Computed values

formula  symmetry  system  theory  remark  result  measured
YAu  -  film, in (100) orientation,, ~11 Å thick, outermost Au replaced by Co  HSE06  doubtful  electron work function 3.01 eV  -
monoclinic RhTeCl  C2/m  two-dimensional crystal, 2 ML  LDA  -  valence band maximum below the vacuum level 5.48 eV  -
monoclinic K3Na3Pt3SbTe5  Cm  middle pair  HISS  doubtful: it includes the strain energy of another functional's geometry  E(pair) − E(isolated defects) 0.005 eV  -
Sr3V2O8  R-3m  Al substituting for V, 25% Al  PBEsol+U  doubtful: the cell's symmetry or starting geometry may have kept it from a lower structure  highest spin moment of any atom 0.402 Bohr magnetons  -
FeCo3Pd3  Imm2  (010) surface, 8.9 Å film  r2SCAN  -  specific surface energy 2.01 J/m^2  -
tetragonal YMnVSi2(100) surface  I-4m2  film 7.6 angstroms in thickness  PBEsol+DMFT  -  max. long-lived d moment (PM state) 1.844 Bohr magnetons; max. instantaneous d moment 2.614 Bohr magnetons; QP mass enhancement 2.333  -
TaCo2Ga  Fm-3m  -  SCAN  -  volume per atom 12.8 Å3/atom  volume 12.99 Å³/atom (diffraction)
monoclinic Rh2In9  P21/c  -  PBEsol  -  DOS within ~0.4 eV of EF 0.344 states/eV per atom  -
tetragonal MgGa2Al2  I4/mmm  -  PBEsol+D3(BJ)  doubtful: it includes the strain energy of another functional's geometry  E_f -0.03 eV atom⁻¹  -
tetragonal FrNa2SbS4  I-42m  Sn_{Sb}, on 1 of 4 sublattice sites  PBEsol  -  total spin moment ms of the cell 1 Bohr magnetons; highest spin moment of any atom 0.153 Bohr magnetons  -
orthorhombic Sr5Ag2In  Fmmm  In_{Ag}^× (site 2 of 2), 32-atom cell, chemical potentials of the pure elements  r2SCAN+SOC  doubtful: it includes the strain energy of another functional's geometry  defect formation energy -0.43 eV  -
Sc3NiCu2  Cmmm  neutral Sc-on-Ni antisite, 24-atom cell, from the pure elements  HSE06  doubtful: it includes the strain energy of another functional's geometry  defect formation energy 2.52 eV  -
rhombohedral LiIrF6  R-3  Na_{Li}, on 1 of 4 sublattice sites  r2SCAN  -  a-axis lattice constant 5.038 Å; cell parameter along the c axis 13.95 Å; average distance from the dopant site to its 6 nearest neighbors 2.211 Å; per-atom volume change ΔV/V0 4.719 %  -
YFBr2  -  sheet  HSE06  -  electron affinity 3.25 eV  -
orthorhombic NbMo2Si6  C222  Hf_{Mo}, on 1 of 8 sublattice sites  GAM  doubtful: the average over energy may be far from the value at the Fermi level itself, and can even change the other way  DOS within ~0.4 eV of EF 0.304 states/eV per atom  -
monoclinic InAl2Sb3(010) surface  Cc  film 20.0 angstroms in thickness  r2SCAN  -  valence band maximum below the vacuum level 4.95 eV  -